cobalt platinum silicide (Co₃PtSi₄) (R3, No. 146), at 4 GPa by DFT-PBE => calculated band gap 0.00 eV
hafnium tin oxide (HfSnO₄) (Cmmm, No. 65), -2% uniaxial strain along [010] by DFT-PBEsol => hole mass (harmonic mean over directions) 1.597 m_e, energy relative to the unstrained cell 6.819 meV/atom, uniaxial stress, positive in tension -8.639 GPa
ScGe₂NbO₆ (Amm2, No. 38), -3% biaxial strain in the (001) plane by DFT-HSE06 => calculated band gap 3.96 eV
strontium titanium tin oxide (Sr₂TiSnO₆) (Fm3̄m, No. 225) by DFT-PBEsol => energy of formation -2.80 eV per atom
HgBa2CuO4 (P4/mmm) by DFT-PBEsol => density of states within about 0.2 eV of the Fermi level 0.089 states/eV per atom
GeSi3O8 (C2), -2.4% uniaxial strain along [010] by SevenNet-l3i5+D3(BJ) (machine-learned potential) => volume 13.8 Å³ per atom
Zr (Fm-3m) by MEAM (force field) => shear modulus (Hill average) 40.44 GPa, Young's modulus (Hill average) 106.3 GPa, energy relative to the P6/mmm structure -121.1 meV/atom, Poisson's ratio (Hill average) 0.315, longitudinal speed of sound in a polycrystal 4.796 km/s, transverse speed of sound in a polycrystal 2.493 km/s [lab value: Zr (P63/mmc): shear modulus = 34.8 GPa (polycrystal, 293 K, annealed high-purity rod), Poisson's ratio = 0.35 (298 K, grade 702, commercial purity), longitudinal speed of sound = 4.65 km/s (polycrystal, 293 K), transverse speed of sound = 2.25 km/s (polycrystal, 293 K); Zr (hcp, P63/mmc): Young's modulus = 96 GPa]
NiIn₃ intermetallic (Immm, No. 71) by DFT-PBEsol => density 8.161 g/cm³, mean distance to the nearest neighbour 2.688 Å, lattice constant a 2.982 Å, lattice constant b 4.335 Å, lattice constant c 12.69 Å, mean distance from the Ni site to its 10 nearest neighbours 2.747 Å
Cd3SeTe2 (P3m1) by Stillinger-Weber (force field) => shear modulus (Hill average) 22.73 GPa, Young's modulus (Hill average) 58.53 GPa, elastic constant C11 78.46 GPa, elastic constant C12 31.11 GPa, elastic constant C13 28.17 GPa, elastic constant C33 81.80 GPa
stannite-type CuZn₂InSe₄, at 0.5 GPa by DFT-PBE => volume 24.3 Å³ per atom
anatase TiO₂, +1% biaxial strain in the (110) plane by DFT-PBEsol => volume 11.4 Å³ per atom [lab value: unstrained TiO2 (I41/amd): volume = 11.36 Å³/atom (diffraction)]
lanthanum thallium cobalt oxide (La₂TlCoO₆) (P2₁/c, No. 14) by PBE+U => largest spin moment on one atom 3.040 μB
ordered TiSi₀.₇₅Ge₀.₂₅ (P2/m, No. 10), +2.4% biaxial strain in the (001) plane by PW91 => density of states within about 0.2 eV of the Fermi level 0.527 states/eV per atom
CdZn3Se4 (Amm2) by DFT-PBEsol => hole mass (harmonic mean over directions) 0.196 m_e
calcium silver antimonide (CaAg₄Sb₂) (R3̄m, No. 166), on the lattice of CaAg4Bi2 by DFT-PBE => mean distance to the nearest neighbour 2.933 Å, mean distance from the Sb site to its 10 nearest neighbours 3.126 Å
spinel CoRh₂O₄ by PBEsol+U => largest spin moment on one atom 2.641 μB [lab value: ordered moment = 3.11 μB (for Co, at 4 K, by neutron diffraction, on a powder)]
Cd₃Al₅ intermetallic (P2/m, No. 10) by DFT-r2SCAN => density of states within about 0.2 eV of the Fermi level 0.339 states/eV per atom
SnSi3Ge4 (Amm2), -3% biaxial strain in the (001) plane by CHGNet 0.3.0 (machine-learned potential) => volume 23.5 Å³ per atom
CoPt intermetallic (Pm3̄m, No. 221) by LAK => volume 14.5 Å³ per atom [lab value: CoPt (P4/mmm): volume = 13.34 Å³/atom (diffraction)]
cesium lithium gallium chloride (Cs₂LiGaCl₆) (P4/mmm, No. 123) by PET-OMat-S (machine-learned potential) => energy of formation -1.72 eV per atom
VPt2Se4Te2 (P-3m1), -2% biaxial strain in the (0001) plane by DFT-PBE => density of states within about 0.2 eV of the Fermi level 0.449 states/eV per atom, spin polarisation near the Fermi level 64.51 %, largest spin moment on one atom 1.975 μB
iron nickel boride (FeNiB₂) (Pmn2₁, No. 31) by PET-MAD-S 1.6 (machine-learned potential) => volume 7.7 Å³ per atom
scandium nitride (ScN) (Fm3̄m, No. 225), at 9 GPa by DFT-PBEsol => density of states at the Fermi level 0.030 states/eV per atom
W2SeO9 (P4/mmm), at 4.5 GPa by DFT-PBE => lattice constant a 3.781 Å, lattice constant c 11.23 Å, density 6.106 g/cm³, mean distance to the nearest neighbour 1.874 Å, shortest distance from W to its first shell of neighbours 1.889 Å, longest distance from W to its first shell of neighbours 1.907 Å